Calculated properties

Dy3Au4Zn2 [No. 38] by r2SCAN+rVV10 (remark: 4f moments left out) → net magnetic moment μ 0.00 μB/atom
Cu2BeSiTe4 [No. 82], face: (1 0 2) by a search for surface states (r2SCAN) → theoretical total extent of surface states into the band gap 0.82 eV
orthorhombic InVO4 by PBE0 → formation energy -2.15 eV/atom
Pd4B(100) surface [No. 15] by r2SCAN meta-GGA → surface energy σ 1.49 J/m2
YAuTe2 [No. 113] by r2SCAN meta-GGA → net magnetic moment μ 0.00 μB/atom
rocksalt MnN [No. 225] by r2SCAN meta-GGA → mean linear thermal expansion coefficient at 300 K within the full quasi-harmonic approximation (r2SCAN) 10.2 ppm/°C, percentage of the positive CTE contribution offset by negative-Grüneisen modes at 300 K (r2SCAN) 0.00 %
alpha-BaCu2Se2 by HSE06+D3 → theoretical bandgap energy 1.70 eV; vs lab value: band gap = 1.63 eV (diffuse reflectance)
zircon-type TmCrO4 by HSE06 hybrid DFT → formation energy -2.60 eV/atom
CrPd5PtTe2 [No. 107] by r2SCAN meta-GGA → crystallographic density Dx 10.45 g/cm^3, energy relative to competing phases 123 meV/atom, cohesive energy per atom 4.02 eV/atom, electronic density of states at the Fermi level N(EF) 0.77 per eV per atom
Ag2SiS3 [No. 14] by DD-RSH-CAM with spin-orbit coupling → theoretical bandgap energy 3.10 eV
SnP2Se6 [No. 146] by r2SCAN+rVV10 → net magnetic moment μ 0.00 μB/atom
ordered CuInSe0.5S1.5 [No. 5] by the study of doping limits (r2SCAN, against HSE06's band edges) → CBM energy minus n-type Fermi-level pinning energy -0.23 eV, p-type Fermi-level pinning energy above the valence-band maximum -0.15 eV
TaGe2(11-21) surface [No. 180] by DFT (PBEsol) → work function Φ 4.39 eV
Sc2PtSn [P21/m] by r2SCAN+rVV10 → crystallographic density Dx 8.15 g/cm^3, energy relative to competing phases -18 meV/atom, cohesive energy per atom 5.55 eV/atom, electronic density of states at the Fermi level N(EF) 0.19 per eV per atom
Hg4BeSe5 [No. 82] by r2SCAN+rVV10 → net magnetic moment μ 0.00 μB/atom
Nb4GaC3 [P63/mmc], neutral Ga vacancy by r2SCAN meta-GGA → vacancy-induced change in total magnetic moment 0.00 Bohr magnetons
KSnAs(10-11) surface [No. 186] by r2SCAN meta-GGA (remark: may be polar) → surface energy σ 0.53 J/m2
CeRu2Ge2 [No. 139] by r2SCAN meta-GGA → formation energy -0.72 eV/atom
Ba7SnW16O48 [No. 8] by r2SCAN meta-GGA → crystallographic density Dx 7.31 g/cm^3, energy relative to competing phases 77 meV/atom, cohesive energy per atom 6.38 eV/atom
SrAgSb(10-13) surface [No. 194] by r2SCAN meta-GGA → surface energy σ 0.72 J/m2
ordered Mg0.5Cd0.5SnP2 [No. 82] by r2SCAN+rVV10 → net magnetic moment μ 0.00 μB/atom
Ca15MgGe16N32 [I-4] by r2SCANh → theoretical bandgap energy 3.96 eV
Ta4Mo3Rh [Pmmm], (001) surface by RPBE → RPBE-calculated hydrogen adsorption energy ΔE_H* -0.773 eV
Mg2AsN3 [No. 36] by G0W0@r2SCAN (with r2SCAN's spin-orbit coupling added) → theoretical lowest direct G₀W₀ quasiparticle gap including SOC 4.76 eV, theoretical Eg,dir − Eg (G0W0+SOC) 0.10 eV